Computed values

KRaBiO<sub>4</sub> (I4mm, No. 107)
functional: r2SCAN
volume: 17.7 Å³ per atom

MgIn<sub>8</sub>Ga<sub>2</sub> (Cmmm, No. 65)
functional: r2SCAN
absorption of a small sphere in water (400 to 700 nm): 4.0 μm²/μm³
absorption of a small sphere in water (700 to 1350 nm): 1.0 μm²/μm³

C6H13N3O2S (P-1)
functional: r²SCAN+rVV10
volume: 8.7 Å³ per atom
measured: volume = 9.25 Å³/atom (173 K, diffraction)

Cs<sub>2</sub>NaLuI<sub>6</sub> (Fm-3m, No. 225)
functional: HSE06
calculated band gap: 4.41 eV

V<sub>6</sub>Mn<sub>5</sub>Fe (Immm, No. 71)
functional: r2SCAN
formation energy: -0.20 eV per atom

La2ZnNiO6 (C2/m)
functional: r²SCAN+U
energy above hull: 2 meV/atom
density: 7.19 g/cm³

Ce2YbPdPt2Sn3 (Amm2)
functional: r2SCAN
electrons per atom (filled shells, Ce 5d): 2.2
band centre from the Fermi level (filled shells, Ce 5d): -2.76 eV
electrons per atom (filled shells, Ce 4f): 1.2
band centre from the Fermi level (filled shells, Ce 4f): -0.28 eV
electrons per atom (filled shells, Yb 5d): 1.9
band centre from the Fermi level (filled shells, Yb 5d): -3.46 eV

La<sub>2</sub>MnCu<sub>3</sub>Ge<sub>4</sub> (P-4m2, No. 115)
functional: r2SCAN
nearest neighbours (Cu–Ge): 2.45 Å
nearest neighbours (Mn–Ge): 2.54 Å
nearest neighbours (La–Cu): 3.26 Å

La<sub>8</sub>Sb<sub>3</sub>Te<sub>4</sub>Se (R-3m, No. 166)
functional: r²SCAN+rVV10
absorption of a small sphere in water (400 to 700 nm): 11 μm²/μm³
absorption of a small sphere in water (700 to 1350 nm): 19 μm²/μm³

YMg<sub>14</sub>Al (Amm2, No. 38)
functional: r2SCAN
mean Bader charge (Al): -3.14 e

Li<sub>8</sub>LuO<sub>6</sub> (R-3, No. 148)
functional: r2SCAN
electrons per atom (filled shells, Lu 5d): 1.4
band centre from the Fermi level (filled shells, Lu 5d): -2.18 eV
electrons per atom (filled shells, Lu 4f): 13.9
band centre from the Fermi level (filled shells, Lu 4f): -1.91 eV
electrons per atom (filled shells, O 2p): 5.2
band centre from the Fermi level (filled shells, O 2p): -1.42 eV

C9H11ClCu2O10 (Cmcm)
functional: r²SCAN+rVV10
mean Bader basin volume (Cu): 10.3 Å³
mean Bader basin volume (H): 3.1 Å³
mean Bader basin volume (C): 9.0 Å³
mean Bader basin volume (O): 16.4 Å³
mean Bader basin volume (Cl): 28.4 Å³

CaCo(AsO<sub>4</sub>)(OH) (P2<sub>1</sub>2<sub>1</sub>2<sub>1</sub>, No. 19)
functional: r²SCAN+U
largest spin moment within a sphere: 2.56 μB
mean spin splitting in the top 1 eV of filled states: 0.008 eV
mean spin splitting in the bottom 1 eV of empty states: 0.007 eV
best other order less best altermagnet: 1.1 meV per magnetic atom

AgInGa (Pmmm, No. 47)
functional: r2SCAN
mean Bader basin volume (Ag): 19.1 Å³
mean Bader basin volume (In): 23.2 Å³
mean Bader basin volume (Ga): 19.8 Å³

Al<sub>2</sub>Te<sub>3</sub> (Cc, No. 9)
functional: r²SCAN+rVV10
elastic constant (C44): 17.8 GPa
elastic constant (C55): 17.2 GPa
elastic constant (C66): 21.9 GPa
elastic constant (C15): 7.0 GPa
elastic constant (C25): -6.9 GPa
elastic constant (C35): -1.6 GPa

NiPO4 (C2)
functional: r²SCAN+U
states at the Fermi level: 0.11 per eV per atom

Y3AgIn2 (P-3m1)
functional: r2SCAN
volume: 25.8 Å³ per atom

Na5MoO4N (Cmcm)
functional: r2SCAN
elastic constant (C11): 124 GPa
elastic constant (C12): 49.3 GPa
elastic constant (C13): 22.2 GPa
elastic constant (C22): 101 GPa
elastic constant (C23): 42.0 GPa
elastic constant (C33): 122 GPa

K<sub>3</sub>MoN<sub>3</sub> (Cmcm, No. 63)
functional: r2SCAN
energy above hull: 0.0 meV/atom
cohesive energy: 3.75 eV/atom
density: 3.07 g/cm³

BaBiSe<sub>2</sub>F (P4/nmm, No. 129)
functional: r²SCAN+rVV10
electron density of states mass: 1.1 m_e
effective density of conduction states at 300 K: 2.8e+19 per cm³
distance to the next conduction band: 0.00 eV
hole mass: 0.59 m_e
hole density of states mass: 2.2 m_e
effective density of valence states at 300 K: 7.9e+19 per cm³

Ca<sub>2</sub>Pd<sub>6</sub>GeB (R-3m, No. 166)
functional: r2SCAN
mean Bader charge (Ca): 1.44 e
mean Bader charge (Pd): -0.51 e
mean Bader charge (Ge): 0.03 e
mean Bader charge (B): 0.17 e

NiPd<sub>2</sub>Sn<sub>4</sub> (C2/m, No. 12)
functional: r2SCAN
formation energy: -0.29 eV per atom

Ga<sub>2</sub>TeS<sub>4</sub> (I4/m, No. 87)
functional: r²SCAN+rVV10
elastic constant (C16): -2.5 GPa

Cu<sub>2</sub>HgGeSe<sub>2</sub>S<sub>2</sub> (C2, No. 5)
functional: r2SCAN
quadrupole coupling size (S): 18.5 MHz
highest NQR line (S): 9.60 MHz